Calculated properties

crystal	symmetry	system	measured	theory	remark	result
Ti2HgBr4	C2/m	-	-	DFT-HSE06	-	computed bandgap energy 0.7 eV
RuRhCo2Al4	I4/mmm	-	-	BLYP	-	volume per atom 13 A^3/atom
Ca2CdCuO4	Cmmm	-	-	DFT-r2SCAN	-	formation enthalpy -2.0 eV/atom
Bi6O8Se	R-3	-	-	evGW0@r²SCAN	-	computed lowest direct band-gap energy E_dir 3.097 eV; median photon energy hν for optical transitions 5.932 eV
MnPd3PtNi3	P-4m2	-	-	DFT (LDA)	doubtful: it includes the strain energy of another functional's geometry	formation enthalpy 0.0 eV/atom
CClN	R3m	-	-	PET-MAD-S 1.6+D3(BJ) (machine-learned potential)	-	formation enthalpy 0.3 eV/atom
MnAl2HfO6	R3	-	-	DFT-PBEsol	not the ground state	lowest ω_opt(Γ) (< 0 if imaginary) 148.6 cm⁻¹
Ta4Mo2C3	P3m1	-	-	r²SCAN+rVV10	doubtful: the average over energy may be far from the value at the Fermi level itself, and can even change the other way	D(E) averaged from about 0.2 eV below to about 0.2 eV above E_F 0.326 states/eV per atom
ScPb2NbO6	Amm2	-	-	DFT (LDA)	-	volume per atom 13 A^3/atom
GaAlPAs	P3m1	ε_biax = +3% in the (0001) plane, all other strains zero	-	QSGW	-	computed bandgap energy 2.1 eV
K2PdH6	Fm-3m	-	-	RPA@r²SCAN	-	formation enthalpy -0.2 eV/atom
Ta5Mn4Co	P4/mmm	-	-	DFT (LDA)	-	D(E) averaged from about 0.2 eV below to about 0.2 eV above E_F 0.528 states/eV per atom; electron spin polarization in an energy window around E_F 10.27 %; highest spin moment of any atom 0.959 μB
Sr3GeO5	P-43m	-	-	MACE-MPA-0 (machine-learned potential)	-	formation enthalpy -2.7 eV/atom
Pt2S3Te	P3m1	-	-	r²SCAN+D3(BJ)	-	length of lattice vector a 3.669 Å; c 10.30 Å; mass per unit volume 8.487 g/cc; mean NN distance 2.458 Å
MgMnSe2	P-4m2	-	-	PBEsol+SOC	-	highest spin moment of any atom 4.276 μB; max. abs. orbital moment on a single atom 0.012 μB
CoNi5Al	I4mm	-	-	PET-OMat-S (machine-learned potential)	without LO-TO splitting	highest Γ-point phonon frequency 343 cm⁻¹
Ti7Bi	I4/mmm	-	-	DFT-r2SCAN	-	computed bandgap energy 0.0 eV
Rb2MgCl2Br2	I4/mmm	-	-	DFT-PBEsol	-	formation enthalpy -1.9 eV/atom
CoPt	Pmma	P = 20 GPa	CoPt (P4/mmm) at ambient pressure: ordered moment 1.7 μB (powder, for Co, neutron diffraction)	LDA (VWN)	-	D(E) averaged from about 0.2 eV below to about 0.2 eV above E_F 1.019 states/eV per atom; average electron speed at the Fermi level 3.330 10⁵ m/s; electron spin polarization in an energy window around E_F -50.02 %; highest spin moment of any atom 1.752 μB
Ge6Si3C	I-4m2	-	-	PET-OMat-S (machine-learned potential)	-	lowest ω_opt(Γ) (< 0 if imaginary) 70.07 cm⁻¹
ZnGaNO	Pca21	-3% uniaxial strain along [100]	-	PET-OMat-S (machine-learned potential)	-	volume per atom 12 A^3/atom
Zr2VNiGe2	P-4m2	-	-	DFT (LDA)	-	D(E) averaged from about 0.2 eV below to about 0.2 eV above E_F 0.946 states/eV per atom; electron spin polarization in an energy window around E_F 5.40 %; shear modulus (VRH average) 76.73 GPa; E_Hill 199.5 GPa; C11 238.4 GPa; C12 153.6 GPa
ScNi4Cu	F-43m	-	-	DFT (LDA)	doubtful: it includes the strain energy of another functional's geometry	formation enthalpy -0.3 eV/atom
Cu2Sb-type MnAlGe	-	uniaxial ε_[100] = +1%, ε_⊥ = 0	unstrained MnAlGe (P4/nmm): ordered moment 1.4 μB (powder, for Mn, neutron diffraction)	DFT-PBEsol	-	D(E) averaged from about 0.2 eV below to about 0.2 eV above E_F 0.577 states/eV per atom; electron spin polarization in an energy window around E_F -46.64 %; highest spin moment of any atom 1.801 μB; strain energy 0.859 meV per atom; uniaxial normal stress (compression negative) 1.877 GPa